Mg2Zn4S5Se (space group Pmm2) | MACE-MPA-0 (machine-learned potential) | wavenumber of the lowest-lying optical phonon at the Brillouin zone centre (negative if imaginary): -78.24 cm-1
CsBrF6 (space group R-3m) | PET-OMat-S+D3(BJ) (machine-learned potential) | volume per atom: 19 Å3/atom [experiment: CsBrF6 (R-3): volume 17.48 Å³/atom (diffraction)]
tetragonal AsOBr (space group P4/nmm, no. 129), keeping the SbOBr lattice | LDA | calculated band gap: 0.9 eV
triclinic KCdSbBr5Cl (space group P1, no. 1) | PET-OMAD-S (machine-learned potential) | compression modulus: 12 GPa
tetragonal La5YIn2N2 (space group I4/mmm, no. 139) | HISS | wavenumber of the lowest-lying optical phonon at the Brillouin zone centre (negative if imaginary): 44.27 cm-1
tetragonal ZrTiGe (space group P4/nmm, no. 129) | PBEsol | orientation-averaged ρλ product: 12.45 10⁻¹⁶ Ω m² | basal-plane ρλ: 9.627 10⁻¹⁶ Ω m² | out-of-plane (c-axis) ρλ product: 30.07 10⁻¹⁶ Ω m² | E − E(P-62m): 9.44 meV per atom | Poisson's ratio (Hill): 0.283 | v_L (polycrystal): 5.910 km s⁻¹
trigonal Nb4S3Se5 (space group P3m1, no. 156) | GFN1-xTB (tight binding) (remark: doubtful: it relaxed to a cell whose proportions differ from the given one's by over 8%; without LO-TO splitting) | top zone-centre optical mode: 323 cm-1
rocksalt GaTe | r2SCAN | cell parameter a: 5.860 Å | crystal density: 6.512 g/cm^3 | mean nearest-neighbour distance: 2.930 Å [experiment: GaTe (monoclinic, C2/m): density 5.44 g/cm³]
La2CuZnN (space group P4/mmm) | PBEsol+SOC | calculated band gap: 0.0 eV
triclinic Ag4Sn2Se3STe2 (space group P1, no. 1) | r2SCANh | Ag2SnSe2Te–Ag2SnS2Te mixing energy (Cmc21 endmembers as reference): -0.060 meV per atom
orthorhombic SrMgAgAl2 (space group Imm2, no. 44) | r2SCAN | enthalpy of formation: -0.2 eV atom⁻¹
KLaHf2O6 (space group C2/m) | MACE-MPA-0 (machine-learned potential) | enthalpy of formation: -3.4 eV atom⁻¹